Q: What does r2SCAN+U give for Li2Mn3O8Rh (C2/m)?
A: The volume is 10.2 Å³ per atom.

Task: estimate the r2SCAN+U result for BaCoNpO6 (P312).
Answer: volume 15.2 Å³ per atom

Task: estimate the r2SCAN+U+rVV10 result for Cl6CrK2 (Fm-3m).
Answer: volume 24.4 Å³ per atom

Task: estimate the r2SCAN result for LaCuAlGe2 (I-4m2).
Answer: volume 19.4 Å³ per atom

Task: estimate the r2SCAN result for Ca3Au4Sb2 (C2/m).
Answer: volume 24.5 Å³ per atom

Q: What does r2SCAN+rVV10 give for LiRbTe3Zr (P21/m)?
A: The volume is 32.8 Å³ per atom.

Q: What does r2SCAN+U give for Eu2YbWO6 (C2/m)?
A: The volume is 13.7 Å³ per atom.

Task: estimate the r2SCAN result for MnPd6Zn (P4/mmm).
Answer: volume 14.7 Å³ per atom

Q: What does r2SCAN+U give for MgMn3O8Zn2 (P1)?
A: The volume is 10.4 Å³ per atom.

Task: estimate the r2SCAN+rVV10 result for H9Si3N (P-1).
Answer: volume 11.4 Å³ per atom
When it is measured, the volume is 12.51 Å³/atom (diffraction).

Q: What does r2SCAN+rVV10 give for NpTe2 (P4/nmm)?
A: The volume is 30.0 Å³ per atom.

Q: What does r2SCAN give for AlNi3Y2 (P63/mmc)?
A: The volume is 16.2 Å³ per atom.

Q: What does r2SCAN+U+rVV10 give for K2LiCoCl6 (P-3m1)?
A: The volume is 22.8 Å³ per atom.

Task: estimate the r2SCAN result for GaN4Zr6 (Cmcm).
Answer: volume 14.3 Å³ per atom

Q: What does r2SCAN give for C2GaInMn4 (P-6m2)?
A: The volume is 12.1 Å³ per atom.

Task: estimate the r2SCAN result for MgMn2B6 (Immm).
Answer: volume 8.9 Å³ per atom

Q: What does r2SCAN+rVV10 give for BiCsRb2 (Fm-3m)?
A: The volume is 44.8 Å³ per atom.

Q: What does r2SCAN+rVV10 give for Br8Pu3Rb (Pm-3m)?
A: The volume is 32.6 Å³ per atom.

Task: estimate the r2SCAN result for BaNp4O12 (C2/m).
Answer: volume 17.6 Å³ per atom

Q: What does r2SCAN give for Li4O6 (Cc)?
A: The volume is 9.2 Å³ per atom.

Task: estimate the r2SCAN+U result for Sr2FeRuO6 (Fm-3m).
Answer: volume 12.1 Å³ per atom

Q: What does r2SCAN give for PdPt9Y2 (P4/mmm)?
A: The volume is 16.5 Å³ per atom.

Task: estimate the r2SCAN result for Ca3Rh9Si2Sn3 (P-62m).
Answer: volume 16.9 Å³ per atom

Q: What does r2SCAN give for Au6Cu2Pt (C2/m)?
A: The volume is 16.0 Å³ per atom.